DFT results

1. NaCdP (P63/mmc): DFT-LDA (remark: without LO-TO splitting) top optical phonon 299 cm-1
2. CGe2Si5 (Pmm2): GGA-PBEsol density of states within about 0.2 eV of the Fermi level 0.080 states/eV per atom
3. BaSrZn2 (P4/mmm): PET-MAD-S 1.6 (machine-learned potential) elastic constant C44 21.16 GPa, Poisson's ratio (Hill average) 0.232, longitudinal speed of sound in a polycrystal 3.248 km/s, transverse speed of sound in a polycrystal 1.919 km/s, elastic Debye temperature 200.6 K
4. ZrMoSe3Te (P3m1), [1-100], [0001] shear strain component = +3%: DFT-LDA density of states within about 0.2 eV of the Fermi level 0.353 states/eV per atom
5. BaCaOsO6 (P3): GGA-PBEsol energy of formation -1.96 eV/atom
6. B2NP (Pmn21), [100], [010] shear strain component = +1.8%: GGA-PBEsol energy relative to the unstrained cell 1.793 meV/atom, shear stress 3.733 GPa
7. Ag2GaBO4 (I-4): HISS volume 11.1 Å³/atom
8. Rb2K3AgO2Te (Pmm2): HSE energy of mixing from Rb5AgO2Te and K5AgO2Te in the P4/mmm structure 3.366 meV/atom
9. IrCu5 (R32): PET-OMAD-S (machine-learned potential) elastic constant C44 45.75 GPa, Poisson's ratio (Hill average) 0.362, longitudinal speed of sound in a polycrystal 4.666 km/s, transverse speed of sound in a polycrystal 2.169 km/s, elastic Debye temperature 318.4 K
10. W2Al (I4/mcm): r²SCAN volume 15.3 Å³/atom
11. SrZn2Al2 (P4/mmm): GGA-PBEsol volume 20.0 Å³/atom
12. La2NiCuC (P4/mmm): HISS volume 20.6 Å³/atom
13. Cs2SnBrCl3I2 (Fmm2): DSH calculated band gap 3.88 eV
14. Cu3Ni (I4/mmm), lattice parameters set to Cu3Al values: DFT-LDA density of states within about 0.2 eV of the Fermi level 0.501 states/eV per atom, mean Fermi velocity 5.137 10⁵ m/s, largest spin moment on one atom 0.000 μB
15. KCN (Pnma): GGA-PBEsol energy of formation -0.16 eV/atom; vs experiment: KCN (Fm-3m): formation enthalpy = -113 kJ/mol (298 K)
16. AgCNS (C2/c), [010], [100] shear strain component = +1.5%: HSE calculated band gap 3.54 eV; vs experiment: AgCNS (C2/c): band gap = 3.4 eV (powder, nanostructure, diffuse reflectance)